Simulation summary

| Crystal | Space group | Case | Functional | Remark | Result | measured |
|---|---|---|---|---|---|---|
| PdAuAgSn | I-4m2, #119 | - | PET-OMat-S (machine-learned potential) | doubtful: it relaxed to a cell whose proportions differ from the given one's by over 8% | bulk modulus K 103 GPa | - |
| lithium oxide | P42/mnm, #136 | (110) plane strained biaxially by -1.2% | rigid-ion Morse (force field) | - | strain energy per atom 2.502 meV per atom; avg. in-plane stress (+ = tension) -3.457 GPa | - |
| InAl3P3As | P3m1, #156 | cell parameters taken from InGa3P3As | GFN1-xTB (tight binding) | - | lowest optical-branch frequency at the BZ center (negative for an imaginary mode) 44.33 cm⁻¹ | - |
| Ba2NiZnAs2 | P-6m2, #187 | - | r²SCAN | doubtful | basal-plane resistivity due to electron-phonon scattering at room temperature 78.44 μΩ cm; ρph(300 K) along c 663.5 μΩ cm; electron-phonon interaction constant lambda 1.066; electronic mean free path at room temperature 2.999 nm | - |
| wurtzite AlAs | P63mc | - | LDA | - | volume 22.4 A^3/atom | AlAs (F-43m): volume 22.67 Å³/atom (diffraction) |
| As4S3O | P1 | -3% biaxial strain in the (001) plane | LDA | - | computed direct gap Eg,dir 0.563 eV | - |
| GaAl2AsSb2 | P3m1, #156 | - | PET-OMat-S (machine-learned potential) | - | stiffness matrix element C44 24.79 GPa; Poisson's ratio (Voigt–Reuss–Hill average) 0.255; empirical-model Hv 4.499 GPa; longitudinal sound velocity vl (polycrystalline) 4.552 km s⁻¹; polycrystalline transverse sound velocity 2.611 km s⁻¹; θD from elastic constants 284.4 K | - |
| Cu5InF8 | I-4 | - | GGA-PBEsol | doubtful | volume 12.7 A^3/atom | - |
| Ni2Ga2Sn | P-3m1 | -4.5% biaxial strain in the (0001) plane, other dimensions held | PBEsol+DMFT | - | largest lasting magnetic moment of any d shell in the paramagnetic regime 0.021 μB; largest instantaneous d-electron local moment 0.929 μB; quasiparticle mass enhancement 1.093 | - |
| ZrPbO4 | I41/a, #88 | - | PET-OMat-S (machine-learned potential) | - | stiffness matrix element C11 304.2 GPa; stiffness matrix element C12 103.0 GPa; stiffness matrix element C13 84.49 GPa; stiffness matrix element C33 215.2 GPa; stiffness matrix element C44 25.46 GPa | - |
| HfNbSnS6 | R3, #146 | - | HSE06+D3(BJ) | - | computed VBM–CBM gap 0.00 eV | - |
| Ga3AlP3Sb | R3m | - | GFN1-xTB (tight binding) | - | stiffness matrix element C44 28.10 GPa; ω_max(Γ) of the simulation cell 365.1 cm⁻¹; Poisson's ratio (Voigt–Reuss–Hill average) 0.301; empirical-model Hv 4.683 GPa; longitudinal sound velocity vl (polycrystalline) 5.219 km s⁻¹; polycrystalline transverse sound velocity 2.783 km s⁻¹ | - |
| Hf2NbAlC4 | Pmmm, #47 | - | LDA | - | density of states within about 0.2 eV of the Fermi energy 0.137 states/eV per atom | - |
| B19 nitinol | - | - | GGA-PBEsol | doubtful: it relaxed to a cell whose proportions differ from the given one's by over 8% | density of states within about 0.2 eV of the Fermi energy 1.085 states/eV per atom; mean carrier speed at the Fermi energy 2.739 10⁵ m/s | - |
| beryllium oxide | P42/mnm, #136 | uniaxial [100] strain of +4.5% | HSE | - | computed direct gap Eg,dir 8.935 eV | unstrained BeO (P63mc): band gap 10.5 eV |
| LuInSe2 | R3m, #160 | (0001) plane strained biaxially by -0.5% | r²SCAN | - | volume 27.4 A^3/atom | - |
| HfZr2PbO8 | I-42m | - | GGA-PBEsol | - | volume 11.5 A^3/atom | - |
| CaInAlCl4F2 | C2, #5 | - | PET-MAD-S 1.6 (machine-learned potential) | - | ω_max(Γ) of the simulation cell 657.6 cm⁻¹; mixing enthalpy with respect to P312 CaInAlF6 and P312 CaInAlCl6 -21.43 meV per atom | - |
| Ag2ZnGeTe4 | I-42m, #121 | - | rev-vdW-DF2 | without LO-TO splitting | highest-frequency Γ mode without LO–TO splitting 204 cm⁻¹ | - |
| ZnPd2Si2 | C2/m | - | r2SCAN-L | - | density of states within about 0.4 eV of the Fermi energy 0.317 states/eV per atom | - |
| ZrCuGe2 | P4/nmm, #129 | - | MACE-MPA-0 (machine-learned potential) | - | volume 16.8 A^3/atom | - |
| CSi3 | Pmmn, #59 | - | TASK | - | density of states within about 0.2 eV of the Fermi energy 0.038 states/eV per atom | - |
| Co4AlIn2Ge | Pmmm | - | GAM | - | density of states within about 0.2 eV of the Fermi energy 0.606 states/eV per atom; spin polarization near EF -7.01 %; largest atomic spin magnetic moment 0.724 μB | - |
| MoSnPb | Ima2, #46 | - | r²SCAN | - | enthalpy of formation 0.23 eV/atom | - |